compound, space group, system, expt., functional, remark, result
Li2LuIn, Fm-3m, "neutral Lu vacancy, 32-atom cell", -, DFT-PBEsol, -, density of states N(E) averaged over approximately E_F ± 0.4 eV 0.339 states/eV per atom
LiAg2Cd, Fm-3m, "(110) surface, 6.9 Å film", -, PBE+D3(BJ), doubtful, density of states N(E) averaged over approximately E_F ± 0.2 eV 0.371 states/eV per atom
WMoS2Se2, Cm, "sheet, 2 layers", -, PBE+D3(BJ), doubtful, EA 4.03 eV
ilmenite CdSnO3, -, -, "a = 5.453, c = 14.96 Å (ilmenite, 298 K)", DFT-PBE, doubtful, cell parameter along the c axis 15.28 angstrom
Ge2SiN4(010) slab, "P2_1/m, monoclinic", film 6.0 angstroms in thickness, -, DFT-PBE, -, E_vac − E_VBM 6.23 eV
zinc-blende AlP, F-43m, "S substituting for P, 1 in 27", -, rSCAN, doubtful: it includes the strain energy of another functional's geometry, energy of substitution 0.20 eV
L10 NiCu(110) slab, "P4/mmm, tetragonal", film 13.8 angstroms in thickness, -, DFT-PBEsol, doubtful, density of states N(E) averaged over approximately E_F ± 0.2 eV 1.258 states/eV per atom
GeTe(10-10) slab, "P6_3/mmc, hexagonal", film 7.4 angstroms in thickness, -, PW91, -, E_vac − E_VBM 4.25 eV
TiFe(110) slab, "Pm-3m, cubic", film 8.2 angstroms in thickness, -, DFT-PBEsol, doubtful, surface energy γ 2.88 J m-2
TaSn3Se8, P2/m, "neutral Sn interstitial, 24-atom cell, from the pure elements", -, vdW-DF2, doubtful: it includes the strain energy of another functional's geometry, formation energy E_f 2.09 eV
MoW2Se3Te3, -, nanosheet, -, DFT-HSE06, doubtful, EA 3.85 eV
4H-SnS2, -, "nanosheet, 2L", -, PBE+D3(BJ), -, cleavage energy 0.33 J m-2
Pd3PtGe2Si2, "Pm, monoclinic", -, -, rSCAN, doubtful: it includes the strain energy of another functional's geometry, alloy formation enthalpy from the Pmn21 parent compounds Pd2GeSi and Pt2GeSi -4.879 meV/atom
Sc5InN6(010) slab, "Cmmm, orthorhombic", film 20.5 angstroms in thickness, -, PET-MAD-S 1.6 (machine-learned potential), -, surface energy γ 1.41 J m-2
KCl(001) slab, -, film 9.3 angstroms in thickness, bulk KCl (Fm-3m): band gap 8.7 eV, PBE0@PBE, -, calculated electronic band gap 6.98 eV
Ge3Si3N8, "R3, rhombohedral", -, -, SCAN, -, calculated largest energy gap near the Fermi level 3.586 eV; calculated HOMO-LUMO energy gap ΔE_HL 3.586 eV